{"formula": "B2 ZrCo", "sg": "Pm3̄m, cubic", "lab value": "formation enthalpy -71.6 kJ/mol (298 K, direct synthesis calorimetry)", "xc": "r2SCAN meta-GGA", "formation energy [eV per atom]": -0.32}
{"formula": "TiCd2", "sg": "P6/mmm", "xc": "optB86b-vdW", "formation energy [eV per atom]": 0.07}
{"formula": "Be₂Ga₃BO₈", "sg": "R3, rhombohedral", "xc": "r2SCAN meta-GGA", "formation energy [eV per atom]": -2.39}
{"formula": "Tb₂GeSiH₂", "sg": "Amm2, orthorhombic", "xc": "DFT (PBEsol)", "formation energy [eV per atom]": -0.81}
{"formula": "HfB2O5", "sg": "P31", "xc": "r2SCAN meta-GGA", "formation energy [eV per atom]": -2.96}
{"formula": "YGaN₂", "sg": "Pbca, orthorhombic", "xc": "r2SCAN meta-GGA", "formation energy [eV per atom]": -1.06}
{"formula": "Sc2ZrMo2C5", "sg": "R3m", "xc": "r2SCAN meta-GGA", "formation energy [eV per atom]": -0.52}
{"formula": "InAlTe₃", "sg": "Cc, monoclinic", "xc": "r2SCANh", "formation energy [eV per atom]": -0.54}
{"formula": "Cd₂InAsS₂", "sg": "Cmc2₁, orthorhombic", "xc": "r2SCAN+rVV10", "formation energy [eV per atom]": -0.62}
{"formula": "CoOs2P6", "sg": "P-1", "xc": "r2SCAN meta-GGA", "formation energy [eV per atom]": -0.55}
{"formula": "KLiTe", "sg": "P6₃/mmc, hexagonal", "xc": "HSE06+D3", "formation energy [eV per atom]": -1.21}
{"formula": "Ba₄Pt₃Ge₁₂Si₄P₄", "sg": "P4̄3n, cubic", "xc": "r2SCAN+rVV10", "formation energy [eV per atom]": -0.46}